{"compound": "Ca1 Se2", "space_group": "#15", "method": "DFT (r2SCAN)", "remark": "doubtful", "CBM effective mass [mₑ]": 0.15}
{"compound": "Al3 Co4 Ta1", "space_group": "#123", "method": "DFT (LDA)", "enthalpy of formation [eV atom⁻¹]": -0.57}
{"compound": "Ba1 O3 Zn2", "space_group": "#71", "method": "DFT-PBEsol", "volume [Å^3/atom]": 13.1}
{"compound": "Mo1 Si1 Zr1", "space_group": "#62", "system": "(100) biaxial strain, ε = -1%", "method": "PET-OMat-S (machine-learned potential)", "strain energy Es [meV atom⁻¹]": 3.568, "mean biaxial stress (tension positive) [GPa]": -3.377}
{"compound": "Zn5Al2", "space_group": "I4/mmm", "system": "at 2.5 GPa", "method": "DFT (r2SCAN)", "reflectivity at 589 nm [%]": 67.22, "refractive index at 589 nm": 3.693, "imaginary refractive index (589 nm)": 4.800, "refractive index at 193 nm": 0.205, "imaginary refractive index (193 nm)": 2.043}
{"compound": "Ti5Sb", "space_group": "Cmmm", "method": "DFT (r2SCAN)", "enthalpy of formation [eV atom⁻¹]": -0.27}
{"compound": "SnS2", "space_group": "Fd-3m", "experiment": "SnS2 (P-3m1): smallest direct gap 2.88 eV (optical measurement)", "method": "hybrid DFT (HSE06)", "calculated minimum direct band gap [eV]": 2.295, "harmonic average of the effective mass of holes over crystal directions [mₑ]": 0.833}
{"compound": "Al1 Co4 Ni3", "space_group": "#10", "method": "DFT-PBEsol", "electronic density of states near the Fermi level (within about 0.2 eV) [states/eV per atom]": 1.114, "spin polarisation in the vicinity of the Fermi level [%]": -58.06, "maximum local spin moment [μB]": 1.688}
{"compound": "Al2 In3 P3 Sb2", "space_group": "#44", "system": "with the lattice vectors of In₃Al₂As₃Sb₂", "method": "DFT (r2SCAN)", "threshold energy for strong absorption (10 per micrometer) [eV]": 2.027, "reflectivity at 589 nm [%]": 35.87, "refractive index at 589 nm": 3.908, "imaginary refractive index (589 nm)": 0.536, "refractive index at 193 nm": 1.112, "imaginary refractive index (193 nm)": 2.287}
{"compound": "Al2 Ga3 N3 Sb2", "space_group": "#8", "method": "SevenNet-l3i5 (machine-learned potential)", "enthalpy of formation [eV atom⁻¹]": -0.21}
{"compound": "Al4 Ni2 Pt1 Ti1", "space_group": "#160", "method": "hybrid DFT (HSE06)", "electronic density of states near the Fermi level (within about 0.2 eV) [states/eV per atom]": 0.454}
{"compound": "Ruddlesden-Popper Ba2ZrO4", "space_group": "I4/mmm", "system": "+3% shear strain between [001] and [100]", "method": "hybrid DFT (HSE06)", "average nearest-neighbour interatomic distance [Å]": 2.249, "maximum first-shell Ba–neighbour separation r_max [Å]": 2.989}